According to PBE, YNi4Al in P-6m2 has a volume per atom of 14.3 Å^3/atom.

At the LDA level, TiCo2Al in P4/mmm shows a volume per atom of 11.6 Å^3/atom.

At the Stillinger-Weber (force field) level, trigonal CdZnS2 in P3m1, No. 156 (under biaxial strain of +1.5% in the (0001) plane) shows a volume per atom of 22.6 Å^3/atom.

At the PBE level, BaPbPI in Pmm2 shows a volume per atom of 48.9 Å^3/atom.

According to AIREBO (force field), hexagonal diamond (carbon) (under biaxial strain of -3% in the (10-10) plane) has a volume per atom of 5.3 Å^3/atom. Experimentally, unstrained C (P63/mmc) has a volume of 5.56 Å³/atom (diffraction).

At the PW91 level, HgZnSe2 in P3m1 (+2.4% uniaxial strain along [1-100]) shows a volume per atom of 27.6 Å^3/atom.

At the LAK level, cubic Co (cobalt) in Im-3m, No. 229 shows a volume per atom of 11.7 Å^3/atom. In the lab, Co (Fm-3m) shows a volume of 11.17 Å³/atom (diffraction).

At the PBEsol level, hexagonal sodium antimonide in P63/mmc, No. 194 shows a volume per atom of 29.0 Å^3/atom. As measured, it has a volume of 29.48 Å³/atom (diffraction).

At the LDA level, trigonal In4SeS in P3m1, No. 156 shows a volume per atom of 24.3 Å^3/atom.

At the PBE level, hexagonal TaGe in P63/mmc, No. 194 shows a volume per atom of 22.2 Å^3/atom.

At the PBE level, hexagonal LuGaO3 in P63/mmc, No. 194 (under biaxial strain of +1% in the (0001) plane) shows a volume per atom of 12.6 Å^3/atom.

At the PBEsol level, tetragonal Zn2Cd2O3S in P4/mmm, No. 123 shows a volume per atom of 13.2 Å^3/atom.

At the PBE level, orthorhombic Pb2SnTiO6 in Pmm2, No. 25 shows a volume per atom of 14.9 Å^3/atom.

At the WC level, rhombohedral MgZrN2 in R-3m, No. 166 shows a volume per atom of 11.5 Å^3/atom.

At the vdW-DF-cx level, hexagonal MoTaSe4 in P-6m2, No. 187 shows a volume per atom of 21.1 Å^3/atom.

According to PET-OMat-S (machine-learned potential), monoclinic AgInSn in Cm, No. 8 has a volume per atom of 25.6 Å^3/atom.